Calculated properties

crystal  space group  system  method  calculated Eg (direct) [eV]  experimental value
rhombohedral tetraaluminium tricarbide  -  under biaxial strain of +3% in the (0001) plane  HSE06  2.790  -
LuNbO4 (lutetium orthoniobate)  P-4m2  P = 10 GPa  PBEsol  1.924  -
Li8HfO6  R-3  -1.2% biaxial strain in the (11-20) plane  PBEsol  5.768  -
PbCl2  -  sheet, -0.5% uniaxial strain along a shortest lattice vector  HSE06  4.729  -
HfSiC2  P63mc  under biaxial strain of +1% in the (0001) plane  HSE06@PBE  1.941  -
Al2InAs3  P3m1  +2.4% strain along [0001], no Poisson relaxation  PBE0  2.046  -
ScNbO4 (scandium orthoniobate)  Cmmm  -  HSE06  3.672  ScNbO4 (monoclinic wolframite-type, P2/c): band gap = 4.8 eV (powder, UV-vis diffuse reflectance)
MgPb4Se3Te2  Cm  +1.5% shear strain between [100] and [010]  mBJ  1.345  -
rock-salt KCl  Fm-3m  -  PBE0@PBE  7.250  band gap = 8.4 eV (direct)
ZnMg2CdO4  Pm  sheared by +3.38% between the [010] and [001] axes  HSE06@PBE  2.956  -
Y3Al4N7  C2/m  -  mBJ  2.608  -
MgCa2H4Sb2O10  P-1  -  LDA  2.762  -